[DFT-PBE] TiMoC (I-4m2): heat of formation = -0.43 eV/atom
[PBE+D3(BJ)] WSSe (P3m1), +2.4% biaxial strain in the (0001) plane: ε_⊥ (normal to the (0001) plane) = -0.823 %
[rev-vdW-DF2] MoWSTe₃ (Imm2), -2% biaxial strain in the (010) plane: maximum distance from W to its first-shell neighbors = 2.725 Å, ε_⊥ (normal to the (010) plane) = 1.155 %
[DFT (r2SCAN)] YInAlGaO6 (R3), -0.5% biaxial strain in the (0001) plane: a = 5.247 Å, unit-cell parameter c = 13.33 Å, mass density = 6.211 g/cm3, ⟨d_NN⟩ = 1.960 Å, minimum first-shell coordination distance d_min of In = 2.129 Å, maximum distance from In to its first-shell neighbors = 2.279 Å
[DFT-PBE] AlAgLi₂N₂ (Pmn2₁): V/N = 10.7 Å³ per atom
[DFT-PBEsol] fluorite-type CoSi₂, -2% biaxial strain in the (001) plane: softest optical mode frequency at q = 0 (negative if unstable) = 323.2 cm⁻¹
[DFT-PBEsol] VW₂Si₃ (Cm): DOS near E_F (about ±0.2 eV) = 0.523 states/eV per atom
[DFT-PBEsol] Li₂PNO₂ (Cmc2₁): V/N = 9.6 Å³ per atom
[PW91] Pd₂LaAs₂ (P4/mmm): heat of formation = -0.84 eV/atom
[rev-vdW-DF2] InGaNSb (R3m): heat of formation = -0.11 eV/atom
[DFT-PBE] LaAlO3 (Cm): V/N = 14.6 Å³ per atom; vs observed: LaAlO3 (Pm-3m): volume = 11.11 Å³/atom (diffraction)
[PET-MAD-S 1.6 (machine-learned potential)] GeSi3 (Pmc21), +4.5% shear strain between [001] and [100] (remark: without LO-TO splitting): highest optical phonon frequency at Γ = 489 cm⁻¹; vs observed: Si0.75Ge0.25 (diamond-type random alloy, Fd-3m): highest zone-centre phonon = 502 cm⁻¹ (film, 300 K, Raman scattering)
[DFT-PBE] TiMo₃ (Pm-3n): polycrystalline P-wave velocity = 5.879 km/s, polycrystalline transverse sound velocity = 2.747 km/s, elastic-constant Debye temperature T_D = 365.2 K
[DFT-PBEsol] NiPt₂ZrGe₄ (Pm), -2% uniaxial strain along [010]: V/N = 16.4 Å³ per atom
[DFT (r2SCAN)] Ti₂MoHfO₈ (Cmmm): magnetization M = 0.17 μB/atom
[SevenNet-0 (machine-learned potential)] MoSnS₄ (Imma): G_VRH = 12.61 GPa, aggregate Young's modulus Y (VRH) = 32.93 GPa, isotropic Poisson ratio (VRH) = 0.306, polycrystalline P-wave velocity = 3.280 km/s, polycrystalline transverse sound velocity = 1.734 km/s, elastic-constant Debye temperature T_D = 204.0 K